Q: What does optB86b-vdW give for Hf2 N2 Se1 (P-3m1)?
A: The calculated band gap is 0.60 eV.

Task: estimate the LDA result for La1 Ni1 Rh1 Sn2 (P4/nmm).
Answer: calculated band gap 0.00 eV

Q: What does evGW0@PBEsol give for Al4 As1 In1 Sb4 (Imm2) (in the GaAl4AsSb4 lattice)?
A: The calculated band gap is 1.62 eV.

Q: What does HSE06 give for BaMg2Au2 (I4/mmm) (+1.5% uniaxial strain along [001])?
A: The calculated band gap is 0.00 eV.

Task: estimate the r²SCAN0 result for zinc monosulfide (P3m1).
Answer: calculated band gap 4.29 eV
As measured, ZnS (zinc blende, F-43m) has a band gap of 3.7 eV.

Q: What does HSE06 give for dibismuth tetroxide (C2/c) (ε_biax = +1% in the (001) plane)?
A: The calculated band gap is 2.20 eV.
When unstrained BiO2 (C2/c) is measured, the optical gap is 2.0 eV (at an unstated temperature).

Q: What does HSE06 give for As1 Be1 P1 Rb4 (R3m)?
A: The calculated band gap is 1.44 eV.

Task: estimate the r²SCAN result for Ag1 I1 Mg2 O6 (R3) (R3 ordering, 25% unlike pairs).
Answer: calculated band gap 0.99 eV

Task: estimate the PBEsol result for Nb8Ru (I4/mmm) (-1% uniaxial strain along [100]).
Answer: calculated band gap 0.00 eV

Task: estimate the PBEsol result for MgHf2Ni9 (P4/mmm) (+0.8% biaxial strain in the (001) plane).
Answer: calculated band gap 0.00 eV

Task: estimate the r²SCAN+D3(BJ) result for C1 Cl1 N1 (Pmmn) (at a pressure of 1.5 GPa).
Answer: calculated band gap 5.78 eV

Task: estimate the PBEsol result for Li4 O5 Te1 (I4/m).
Answer: calculated band gap 2.67 eV

Task: estimate the HSE06+D3 result for Hf1 S3 Se1 Ti1 (Pm) (ε_biax = +0.5% in the (100) plane).
Answer: calculated band gap 0.83 eV

Q: What does revTPSS give for Ga1 In3 Te4 (Pmmm) (uniaxially strained by -2.4% along [010])?
A: The calculated band gap is 0.00 eV.

Task: estimate the v2-sregTM result for Co4 Ge6 Ta1 (I-42m).
Answer: calculated band gap 0.00 eV

Task: estimate the B1WC result for Cd2 Se3 Te1 Zn2 (C2) (ε_biax = -0.5% in the (001) plane).
Answer: calculated band gap 1.61 eV

Q: What does HSE06 give for fluorite-type iron disilicide?
A: The calculated band gap is 0.00 eV.
Experiment gives FeSi2 (beta (orthorhombic), Cmce) a band gap of 0.81 eV (single crystal, 4 K, optical transmission).

Task: estimate the MVS result for L12 TiCo3 (Pm-3m) (-1.5% biaxial strain in the (110) plane) (remark: doubtful).
Answer: calculated band gap 0.00 eV

Task: estimate the optB88-vdW result for Al2 Ge1 S1 (I-42d) (at a pressure of 2 GPa).
Answer: calculated band gap 1.24 eV

Task: estimate the r²SCAN+rVV10 result for Ga2O3 (Pbca).
Answer: calculated band gap 3.33 eV
Experiment gives Ga2O3 (β, monoclinic) a band gap of 4.8 eV (approximate).

Q: What does N12-SX give for Cu2 O2 Se2 Sr2 Zn1 (I4/mmm)?
A: The calculated band gap is 2.05 eV.
When it is measured, the band gap is 2.16 eV (powder, diffuse reflectance).

Task: estimate the rev-vdW-DF2 result for S7 Sb4 Si1 (P-3m1).
Answer: calculated band gap 0.26 eV

Q: What does r²SCAN give for chi-WCo3 ((10-10) plane strained biaxially by +1.6%, remaining dimensions unchanged)?
A: The calculated band gap is 0.00 eV.

Q: What does HSE06 give for AgCa2GaTe4 (I-42m)?
A: The calculated band gap is 2.10 eV.

Task: estimate the r²SCAN result for C4H5N2O3P (P21/c) (at a pressure of 4 GPa).
Answer: calculated band gap 2.65 eV

Task: estimate the B3LYP result for Al1 In1 Se6 Zn3 (R3).
Answer: calculated band gap 2.59 eV

Task: estimate the LDA result for PdPt2Si4 (R-3m).
Answer: calculated band gap 0.00 eV

Q: What does LDA give for C18H10F6 (P-1) (at 6 GPa)?
A: The calculated band gap is 0.91 eV.

Task: estimate the HSE06 result for MgTiBr6 (R-3).
Answer: calculated band gap 2.30 eV

Q: What does HSE06 give for Ag2 S2 Se2 Si1 Zn1 (C2)?
A: The calculated band gap is 1.90 eV.

Task: estimate the r²SCAN result for Ca2 In1 La1 S4 (Cmmm).
Answer: calculated band gap 0.83 eV

Q: What does HSE06 give for Al6 Ca1 Pt2 Sr1 (Amm2)?
A: The calculated band gap is 0.00 eV.